Calculated properties

NaCsPH (P3m1, trigonal) was studied in r2SCAN meta-GGA (remark: without LO-TO splitting), where its highest zone-center phonon equals 2241 cm⁻¹.

Ag5Ir2 (C2/m, monoclinic) was studied in r²SCAN+rVV10, where its density of states within about 0.2 eV of the Fermi level equals 0.739 states/eV per atom.

Within optB86b-vdW, PtSO4 (I-4, tetragonal) (remark: doubtful) is found to have a hole mass (harmonic mean over directions) of 2.403 m_e.

Within SevenNet-l3i5 (machine-learned potential), CuTaTi (P4/nmm, tetragonal) (pressure: 3 GPa) (remark: without LO-TO splitting) is found to have a highest zone-center phonon of 255 cm⁻¹.

In3GaN2As2 (Cm) (-0.5% biaxial strain in the (010) plane) was studied in r2SCAN meta-GGA (remark: without LO-TO splitting), where its highest zone-center phonon equals 547 cm⁻¹.

Hg2At3Br (Cm, monoclinic) was studied in TASK (remark: doubtful), where its hole mass (harmonic mean over directions) equals 1.459 m_e.

In the lab, PtCo3 (Pm-3m) shows a = 3.664 Å. PtCo3 (Pm-3m) was studied in r2SCAN meta-GGA, where its density equals 12.66 g/cm³, its mean distance to the nearest neighbour equals 2.583 Å, its lattice constant a equals 3.653 Å and its mean distance from the Co site to its 12 nearest neighbours equals 2.583 Å.

Within RPA@r²SCAN, LaSrAsS (R3m, rhombohedral) is found to have a formation energy of -2.0 eV per atom.